monoclinic ordered Zr₀.₅Ti₀.₅VO₄ (Cm) by DFT-PBE => magnetic moment 0.17 μB/atom
tetragonal MnFe₇N₂ (P4/mmm) by SevenNet-l3i5 (machine-learned potential) (remark: without LO-TO splitting) => highest zone-center phonon 639 cm-1
tetragonal ordered PbHf₀.₅Ti₀.₅O₃ (P4/mmm) by DFT-PBE => volume 13.5 Å³/atom
t-tellurium by DFT-PBE => volume 34.6 Å³/atom [lab value: volume = 33.77 Å³/atom (diffraction)]
cubic Rb₂KInF₆ (Fm3̄m) by PBE+D3(BJ) => computed smallest direct gap 5.627 eV
zinc-blende gallium mononitride (F4̄3m) by DFT-PBE => longitudinal speed of sound in a polycrystal 7.221 km/s, transverse speed of sound in a polycrystal 4.164 km/s, elastic Debye temperature 605.2 K [lab value: GaN (P63mc): longitudinal speed of sound = 7.8 km/s (from the single-crystal elastic constants), transverse speed of sound = 4.44 km/s (from the single-crystal elastic constants), Debye temperature = 653 K (single crystal, from elastic constants, average of measured single-crystal elastic constants)]
monoclinic ordered SnTe₁.₅S₀.₅ (Cm), (010) in-plane biaxial strain of +1.5% by r2SCAN+D3(BJ) => volume 30.6 Å³/atom
K4CdP2 (R-3m), +1.6% uniaxial strain along [11-20], other dimensions held by HSE06@PBE => computed smallest direct gap 1.505 eV
Sn2PtS4Se2 (P-3m1) by DFT (LDA) (remark: doubtful: the gap is so narrow that the bands may be inverted) => hole mass (harmonic mean over directions) 1.059 m_e
orthorhombic FeMnPdNi (Pmmm), ε_[010] = +2%, uniaxial by DFT-PBE => density of states within about 0.2 eV of the Fermi level 1.044 states/eV per atom, mean Fermi velocity 3.053 10⁵ m/s, spin polarisation near the Fermi level -59.66 %, largest spin moment on one atom 3.531 μB, energy relative to the unstrained cell 1.257 meV/atom, uniaxial stress, positive in tension 1.739 GPa
tetragonal TiCoNiSi₂ (I4̄m2) by PET-OMat-S (machine-learned potential) => elastic constant C44 66.90 GPa
wurtzite ZnO (P63mc), +1% uniaxial strain along [1-100] by SevenNet-l3i5 (machine-learned potential) => lowest optical phonon at the zone centre (negative if imaginary) 91.04 cm⁻¹
tetragonal PbGe₄Se₅ (I4/mmm) by PET-OMat-S (machine-learned potential) (remark: without LO-TO splitting) => highest zone-center phonon 184 cm-1
tetragonal Gd₁₀NiSb₅ (I422) by PBE+U => magnetic moment 5.00 μB/atom
orthorhombic TlCu₂TaS₄ (Ama2), (001) in-plane biaxial strain of -1.2% by CHGNet 0.3.0 (machine-learned potential) => volume 24.3 Å³/atom [lab value: unstrained TlCu2TaS4 (Ama2): volume = 23.07 Å³/atom (diffraction)]
SiO2 (C2/c), +1.6% biaxial strain in the (010) plane, other dimensions held by DFT-PBEsol => computed smallest direct gap 5.353 eV [lab value: unstrained SiO2 (P42/mnm): optical gap = 8.75 eV (single crystal, 290 K, optical absorption threshold)]
cadmium(II) telluride by GW (G0W0@PBE) => computed smallest direct gap 1.326 eV [lab value: band gap = 1.5 eV (sphalerite, at Γ)]
cubic Ta₃TiC₄ (Pm3̄m) by MACE-MPA-0 (machine-learned potential) => shear modulus (Hill average) 223.1 GPa, Young's modulus (Hill average) 551.7 GPa, elastic constant C11 715.2 GPa, elastic constant C12 165.7 GPa, elastic constant C44 194.1 GPa, Poisson's ratio (Hill average) 0.236
CoFePt2Ni4 (Pmmm), -1.6% biaxial strain in the (001) plane by MACE-MPA-0 (machine-learned potential) => volume 12.3 Å³/atom
Y4Te3 (R-3m) by DFT-r2SCAN (remark: doubtful: it includes the strain energy of another functional's geometry) => formation energy -1.30 eV/atom
orthorhombic ferrous selenate (Cmcm) by DFT-PBEsol (remark: not the ground state) => volume 10.8 Å³/atom
trigonal ordered TiS₁.₅Se₀.₅ (P3m1), (0001) in-plane biaxial strain of +0.75% by DFT (LDA) (remark: doubtful) => density of states within about 0.2 eV of the Fermi level 0.210 states/eV per atom
litharge (plumbous oxide), (001) in-plane biaxial strain of -1% by DFT (LDA) => energy relative to the unstrained cell 1.692 meV/atom, mean in-plane stress, positive in tension -1.466 GPa
cubic lead(II) metasilicate (Pm3̄m) by r2SCAN+D3(BJ) => computed smallest direct gap 3.716 eV